DFT results

compound & symmetry & case & method & remark & result & experiment \\
\hline
Ba2ScTaO6 & P4/mmm & - & PBE & - & lowest optical phonon frequency at Γ (imaginary shown as negative) -107.2 cm-1 & - \\
4H-SiC & P63mc & +2% uniaxial strain along [11-20], other dimensions held & PBEsol & - & lowest optical phonon frequency at Γ (imaginary shown as negative) 186.7 cm-1 & - \\
MnGeSb2TeSe4 & Cm & - & PET-OMat-S (machine-learned potential) & - & lowest optical phonon frequency at Γ (imaginary shown as negative) -75.72 cm-1 & - \\
WO3 & P4/nmm & - & r2SCAN & - & lowest optical phonon frequency at Γ (imaginary shown as negative) -155.9 cm-1 & - \\
AlGaYN3 & I4mm, tetragonal & - & SevenNet-0+D3(BJ) (machine-learned potential) & - & lowest optical phonon frequency at Γ (imaginary shown as negative) -195.6 cm-1 & - \\
TiPbSr2O6 & Amm2, orthorhombic & - & SevenNet-l3i5 (machine-learned potential) & - & lowest optical phonon frequency at Γ (imaginary shown as negative) 56.73 cm-1 & - \\
PtSe2 & - & 2D sheet, +1.5% biaxial strain in its plane & PBE & - & lowest optical phonon frequency at Γ (imaginary shown as negative) 166.1 cm-1 & - \\
ordered NiGe0.125Si0.875 & R3, rhombohedral & - & MACE-MPA-0 (machine-learned potential) & - & lowest optical phonon frequency at Γ (imaginary shown as negative) 125.6 cm-1 & - \\
α-B & R-3m & +1.5% uniaxial strain along [1-100] & PBEsol & - & lowest optical phonon frequency at Γ (imaginary shown as negative) 488.1 cm-1 & - \\
Sr3RbAsSe2 & P4/mmm, tetragonal & - & PBEsol & - & lowest optical phonon frequency at Γ (imaginary shown as negative) 28.70 cm-1 & - \\
MoN & P6_3mc, hexagonal & - & PBEsol & - & lowest optical phonon frequency at Γ (imaginary shown as negative) 89.60 cm-1 & - \\
PtS & P42/mmc & +1.5% biaxial strain in the (001) plane, other dimensions held & r2SCAN & - & lowest optical phonon frequency at Γ (imaginary shown as negative) 106.3 cm-1 & - \\
CuAu-ordered InGaSb2 & P-4m2 & +1.6% uniaxial strain along [100] & PET-OMat-S (machine-learned potential) & - & lowest optical phonon frequency at Γ (imaginary shown as negative) 40.01 cm-1 & - \\
ordered Cd0.5Zn0.5Ga2O4 & F-43m, cubic & at 20 GPa & PBEsol & - & lowest optical phonon frequency at Γ (imaginary shown as negative) 120.6 cm-1; direction-averaged optical dielectric constant 4.121; long-wavelength index of refraction (isotropic average) 2.030; optical anisotropy Δn (ne − no) 0.000 & - \\
wurtzite BP & - & at 10 GPa & PBEsol & - & lowest optical phonon frequency at Γ (imaginary shown as negative) 204.9 cm-1; direction-averaged optical dielectric constant 9.265 & BP (zinc-blende, F-43m) at ambient pressure: electronic permittivity = 8.2 \\
PtCoGeSi & P2_1, monoclinic & - & PET-OMat-S (machine-learned potential) & - & lowest optical phonon frequency at Γ (imaginary shown as negative) 80.37 cm-1 & - \\
W2MoS6 & P3m1 & +1.5% biaxial strain in the (0001) plane & rVV10 & - & lowest optical phonon frequency at Γ (imaginary shown as negative) 21.23 cm-1 & - \\
1T-PdTe2 & - & +1.2% biaxial strain in the (0001) plane & PBEsol & - & lowest optical phonon frequency at Γ (imaginary shown as negative) 77.30 cm-1 & - \\
NaTl-type GaLi & - & - & SevenNet-l3i5 (machine-learned potential) & - & lowest optical phonon frequency at Γ (imaginary shown as negative) 109.7 cm-1 & - \\
ordered Ga0.5Al0.5N & P3m1, trigonal & - & PBEsol & - & lowest optical phonon frequency at Γ (imaginary shown as negative) 181.0 cm-1; direction-averaged optical dielectric constant 5.153; long-wavelength index of refraction (isotropic average) 2.270; optical anisotropy Δn (ne − no) 0.040 & Ga0.5Al0.5N (alloy, P63mc): electronic permittivity = 4.4 (film, in the basal plane, infrared ellipsometry) \\
AlBN2 & Cm, monoclinic & +0.8% biaxial strain in the (100) plane & PBEsol & - & lowest optical phonon frequency at Γ (imaginary shown as negative) 241.9 cm-1; direction-averaged optical dielectric constant 5.018 & - \\
ordered Sr0.5Ca0.5H2 & Pmn2_1, orthorhombic & - & PBEsol & - & lowest optical phonon frequency at Γ (imaginary shown as negative) 93.34 cm-1 & - \\
wurtzite AlP & P6_3mc, hexagonal & - & LDA & - & lowest optical phonon frequency at Γ (imaginary shown as negative) 100.2 cm-1; direction-averaged optical dielectric constant 8.408; long-wavelength index of refraction (isotropic average) 2.900; optical anisotropy Δn (ne − no) 0.064 & AlP (zinc-blende, F-43m): electronic permittivity = 7.5; AlP (zincblende, F-43m): refractive index = 3 (300 K) \\
ordered HfSiSe0.5S0.5 & P4mm, tetragonal & +1% uniaxial strain along [001] & MACE-MPA-0 (machine-learned potential) & - & lowest optical phonon frequency at Γ (imaginary shown as negative) 91.19 cm-1 & - \\
zinc-blende GaAs & F-43m, cubic & -2% biaxial strain in the (001) plane & LDA & - & lowest optical phonon frequency at Γ (imaginary shown as negative) 275.6 cm-1 & - \\
CdK4P2 & R-3m, rhombohedral & -1.6% uniaxial strain along [11-20] & r2SCAN & - & lowest optical phonon frequency at Γ (imaginary shown as negative) 52.61 cm-1 & - \\
Cu3Mg3As4 & P-43m, cubic & - & MACE-MPA-0 (machine-learned potential) & - & lowest optical phonon frequency at Γ (imaginary shown as negative) 52.30 cm-1 & - \\
L10 FeNi & P4/mmm, tetragonal & +0.75% uniaxial strain along [001] & CHGNet 0.3.0 (machine-learned potential) & - & lowest optical phonon frequency at Γ (imaginary shown as negative) 132.7 cm-1 & - \\
ThGa2C & R-3m & - & MACE-MPA-0 (machine-learned potential) & - & lowest optical phonon frequency at Γ (imaginary shown as negative) -230.7 cm-1 & - \\
VTiW2O8 & Immm, orthorhombic & - & PBE & not the ground state & lowest optical phonon frequency at Γ (imaginary shown as negative) 134.1 cm-1 & - \\
NbS2 & - & sheet & PET-OMat-S (machine-learned potential) & - & lowest optical phonon frequency at Γ (imaginary shown as negative) 209.4 cm-1 & - \\
SnPbSTe & R3m, rhombohedral & - & PBE & - & lowest optical phonon frequency at Γ (imaginary shown as negative) 28.73 cm-1 & - \\